Simulation summary

At the HSE06+D3 level, Li₂SnS₃ (lithium tin sulfide) (C2/c, #15) shows a calculated VBM–CBM gap of 2.31 eV. In the lab, it shows a band gap of 2.38 eV.
According to HSE06, Na₃VO₄ (sodium vanadium oxide) (Pnma, #62) has a calculated VBM–CBM gap of 5.31 eV.
At the r2SCAN level, ThCu₂P₂ (thorium copper phosphide) (P4/nmm, #129) shows a calculated VBM–CBM gap of 0.00 eV.
According to HSE06, β-As₂BaZn₂ (I4/mmm, #139) has a calculated VBM–CBM gap of 0.28 eV. Measurements on As2BaZn2 (I4/mmm) find a band gap of 0.23 eV (tetragonal ThCr2Si2-type (beta), ceramic, four-probe dc conductivity).
According to r²SCAN+rVV10, Ca₂SeTe (P4/mmm, #123) has a calculated VBM–CBM gap of 1.90 eV.
According to r2SCAN, SrPtAl intermetallic (Pnma, #62) has a calculated VBM–CBM gap of 0.00 eV.
At the HSE06 level, yellow-phase I₃PbRb shows a calculated VBM–CBM gap of 3.12 eV.
According to an optimally tuned hybrid, BNa₃O₃ (P2₁/c, #14) has a calculated VBM–CBM gap of 7.64 eV.
At the HSE06 level, tetragonal CaO₃Ti perovskite shows a calculated VBM–CBM gap of 3.85 eV. In the lab, CaO3Ti (Pnma) shows a band gap of 3.4 eV (n-type).
At the PBE level, AlB2-type B₂Pu shows a calculated VBM–CBM gap of 0.00 eV.
At the HSE06 level, GeO₃Pb (P2₁/c, #14) shows a calculated VBM–CBM gap of 3.66 eV. In the lab, GeO3Pb (phase not stated) shows an optical gap of 3.94 eV (powder, nanostructure, flower-like microstructures of nanorods 100-300 nm wide, optical absorption edge).
According to HSE06, GeS (P21/c) has a calculated VBM–CBM gap of 1.73 eV. Measurements on GeS (Pnma) find a band gap of 1.77 eV (298 K).
According to HSE06, AgNbSe₃ (silver niobium selenide) (Cmcm, #63) has a calculated VBM–CBM gap of 0.00 eV.
According to HSE06+D3, PbAl₂Te₄ (lead aluminum telluride) (I4̄2m, #121) has a calculated VBM–CBM gap of 1.34 eV.
At the HSE06 level, NNbO₂Sr (Ima2, #46) shows a calculated VBM–CBM gap of 2.52 eV. As measured, NNbO2Sr (perovskite, I4/mcm) has a band gap of 1.8 eV (powder, UV-vis diffuse reflectance spectroscopy).
According to r2SCAN, SrAcH₅ (strontium actinium hydride) (I4₁md, #109) has a calculated VBM–CBM gap of 1.79 eV.
According to r²SCAN+rVV10, CsRh2P2 (I4/mmm) has a calculated VBM–CBM gap of 0.00 eV.
According to r2SCAN, Cu5Ga3S7 (P1) has a calculated VBM–CBM gap of 0.76 eV.
According to HSE06, Cl₃GeRb (P2₁/m, #11) has a calculated VBM–CBM gap of 4.62 eV. Experiment gives it an optical gap of 3.9 eV (powder, UV-visible absorption edge).
According to r²SCAN+rVV10, As₂S₂Te (P2₁/c, #14) has a calculated VBM–CBM gap of 1.56 eV.
According to r2SCAN, AuCu3-type In₃U has a calculated VBM–CBM gap of 0.00 eV. Experimentally, In3U (Pm-3m) has a band gap of 0 eV (a metal, no gap).
According to HSE06, BiO₆PbSb (P312, #149) has a calculated VBM–CBM gap of 2.51 eV.
At the DD-r²SCANH level, NaVO2(OH)2 (Fdd2) shows a calculated VBM–CBM gap of 7.35 eV.
At the r²SCAN+rVV10 level, PbThI₆ (lead thorium iodide) (Amm2, #38) shows a calculated VBM–CBM gap of 1.52 eV.
According to HSE06, BaAu₂I₄ (barium gold iodide) (I4₁/a, #88) has a calculated VBM–CBM gap of 3.47 eV.
At the HSE06 level, TlCl₃ (thallium chloride) (R3̄c, #167) shows a calculated VBM–CBM gap of 1.98 eV.
At the r2SCAN level, montroydite (HgO) (Pnma) shows a calculated VBM–CBM gap of 1.62 eV. Experiment gives it a band gap of 2.2 eV (at an unstated temperature).
At the HSE06 level, AsO₃Y (P2₁/c, #14) shows a calculated VBM–CBM gap of 3.81 eV.
At the r2SCAN level, Cl₈N₃Na₉ (C2/m, #12) shows a calculated VBM–CBM gap of 4.80 eV.
At the HSE06 level, Cu3RhCl6 (R-3) shows a calculated VBM–CBM gap of 2.41 eV.
At the HSE06 level, La₂PSb (R3̄m, #166) shows a calculated VBM–CBM gap of 0.00 eV.
According to PBE, Ba3La3Rh11 (P3m1) has a calculated VBM–CBM gap of 0.00 eV.